NiRu₂ (I4/mmm, no. 139) by HISS -> Debye temperature from elastic constants 503.9 K
BaLaO₆SrTa (Cm, no. 8) by optB88-vdW -> enthalpy of formation -3.51 eV atom⁻¹
Nb6IrAl (Pm-3), on the lattice of W6IrAl by PBEsol -> calculated energy band gap 0.00 eV
Ba₂O₆SnTi (Fm-3m, no. 225) by BLYP -> atomic volume 14.4 Å3/atom
Ba2BiTaO6 (C2/m) by vdW-DF-cx (remark: doubtful: it includes the strain energy of another functional's geometry) -> enthalpy of formation -2.90 eV atom⁻¹
GaAl3As4 (Pmm2) by MN15 -> calculated energy band gap 3.14 eV; vs experiment: Ga0.25Al0.75As (alloy, F-43m): band gap = 2.0 eV (300 K, indirect, Schottky barrier photoresponse)
4H-Ag (P63/mmc), -1.2% uniaxial strain along [11-20] by GFN1-xTB (tight binding) -> atomic volume 18.9 Å3/atom; vs experiment: unstrained Ag (P63/mmc): volume = 18.04 Å³/atom (diffraction)
Al₂GaP₃ (Imm2, no. 44), ε_[100] = -1%, uniaxial by GFN1-xTB (tight binding) -> atomic volume 21.6 Å3/atom
GeS₂ (Fdd2, no. 43), shear strain of +3% between the [001] and [010] directions by PBEsol (remark: without LO-TO splitting) -> ω_max(Γ) 428 cm-1
NaCaLaBr6 (P3), -2.25% biaxial strain in the (11-20) plane by PET-OMat-S (machine-learned potential) -> atomic volume 28.3 Å3/atom
GeHfO₄ (C222₁, no. 20) by PBEsol -> relative permittivity ε_r (electronic contribution, averaged over directions) 2.321, mean long-wavelength refractive index 1.523
AgInSb (Fmmm, no. 69) by PBEsol -> atomic volume 22.9 Å3/atom
Al₅As₄In₂P₃ (R3m, no. 160) by revPBE0+SOC -> calculated energy band gap 2.06 eV
O₄PbW (Cmcm, no. 63) by PBEsol (remark: doubtful) -> CBM effective mass 0.57 m_e
SrZnO2 (R-3m) by r2SCAN+D4 -> atomic volume 18.6 Å3/atom; vs experiment: SrZnO2 (Pnma): volume = 13.90 Å³/atom (diffraction)
ordered Ge₀.₇₅Si₀.₂₅ (P-6m2, no. 187) by PBEsol (remark: without LO-TO splitting) -> ω_max(Γ) 450 cm-1